First-principles data

## MoCr4 in I4/m, (100) surface, 6.5 Å film
GGA-PBEsol results
average DOS within approximately ±0.2 eV of the Fermi level: 1.269 states/eV per atom

## trigonal BaCaCu2Si2 in #164
DFT-LDA results
average DOS within approximately ±0.2 eV of the Fermi level: 0.691 states/eV per atom

## tetragonal YBiSe in #129
GGA-PBEsol results
remark: doubtful
average DOS within approximately ±0.2 eV of the Fermi level: 0.057 states/eV per atom

## cubic CeAgCd2 in #225
MVS results
average DOS within approximately ±0.2 eV of the Fermi level: 2.248 states/eV per atom
mean carrier speed at the Fermi energy: 1.025 10⁵ m/s
spin polarization near the Fermi level: 83.94 %
largest single-site spin moment (m_max): 0.870 μ_B

## monoclinic CoCu4Al5(100) surface in #12, 10.0 Å film
r²SCAN+rVV10 results
remark: doubtful
average DOS within approximately ±0.2 eV of the Fermi level: 0.421 states/eV per atom

## Ag7Cu2 in C2/m, (100) surface, 17.3 Å film
BEEF-vdW results
average DOS within approximately ±0.2 eV of the Fermi level: 0.289 states/eV per atom

## rhombohedral Ti3In2(0001) surface in #166, 9.8 Å film
GGA-PBEsol results
average DOS within approximately ±0.2 eV of the Fermi level: 0.975 states/eV per atom
spin polarization near the Fermi level: -10.14 %
largest single-site spin moment (m_max): 0.634 μ_B

## hexagonal TaFeGe(10-10) surface in #189, 5.4 Å film
r²SCAN results
average DOS within approximately ±0.2 eV of the Fermi level: 0.602 states/eV per atom
spin polarization near the Fermi level: -27.25 %
largest single-site spin moment (m_max): 2.882 μ_B

## hexagonal niobium disilicide(0001) surface, 8.8 Å film
GGA-PBEsol results
average DOS within approximately ±0.2 eV of the Fermi level: 0.766 states/eV per atom

## YZnSn2 in P4/nmm, (100) surface, 6.5 Å film
HSE results
average DOS within approximately ±0.2 eV of the Fermi level: 0.494 states/eV per atom

## V5W4Cr in P4/mmm, (110) surface, 6.4 Å film
GGA-PBEsol results
average DOS within approximately ±0.2 eV of the Fermi level: 1.169 states/eV per atom

## cubic NbMnRuIr(110) surface in #216, 4.4 Å film
PBEsol+SOC results
average DOS within approximately ±0.2 eV of the Fermi level: 1.041 states/eV per atom
largest single-site spin moment (m_max): 3.523 μ_B
maximum magnitude of the site-projected orbital moment: 0.020 μ_B

## VMn2Ga in Fm-3m
r²SCAN results
remark: doubtful
average DOS within approximately ±0.2 eV of the Fermi level: 0.483 states/eV per atom
mean carrier speed at the Fermi energy: 4.051 10⁵ m/s
spin polarization near the Fermi level: -3.95 %
largest single-site spin moment (m_max): 3.439 μ_B
lab value: ordered moment = 1.28 μB (for Mn, with roughly 8% anti-site disorder, at 6 K, by neutron diffraction)

## YIrGe in Pnma, (110) surface, 5.4 Å film
GGA-PBEsol results
average DOS within approximately ±0.2 eV of the Fermi level: 0.519 states/eV per atom

## rhombohedral RuRh2Pd(11-20) surface in #166, 8.0 Å film
HSE results
average DOS within approximately ±0.2 eV of the Fermi level: 0.807 states/eV per atom

## rhombohedral CoCuSn4(11-20) surface in #166, 6.6 Å film
SOGGA results
average DOS within approximately ±0.2 eV of the Fermi level: 0.776 states/eV per atom

## Hf5Fe4Zn in P4/mmm, (110) surface, 6.6 Å film
GGA-PBEsol results
average DOS within approximately ±0.2 eV of the Fermi level: 1.056 states/eV per atom
spin polarization near the Fermi level: -26.30 %
largest single-site spin moment (m_max): 1.135 μ_B

## cubic RuIr3(111) surface in #221, 6.6 Å film
HSE results
average DOS within approximately ±0.2 eV of the Fermi level: 0.828 states/eV per atom

## orthorhombic La3PAs2 in #71
GGA-PBEsol results
average DOS within approximately ±0.2 eV of the Fermi level: 0.118 states/eV per atom

## hexagonal MgAg3 in #194
BEEF-vdW results
average DOS within approximately ±0.2 eV of the Fermi level: 0.266 states/eV per atom

## Ni7In3 in C2/m, (100) surface, 13.0 Å film
r²SCAN results
average DOS within approximately ±0.2 eV of the Fermi level: 1.038 states/eV per atom

## hexagonal HfNi6Ge6(10-11) surface in #191, 7.6 Å film
GGA-PBEsol results
average DOS within approximately ±0.2 eV of the Fermi level: 0.804 states/eV per atom

## monoclinic Pd8SbSe2(110) surface in #12, 7.7 Å film
mTASK results
average DOS within approximately ±0.2 eV of the Fermi level: 0.488 states/eV per atom

## monoclinic CuIn3(110) surface in #11, 3.5 Å film
DFT-LDA results
average DOS within approximately ±0.2 eV of the Fermi level: 0.468 states/eV per atom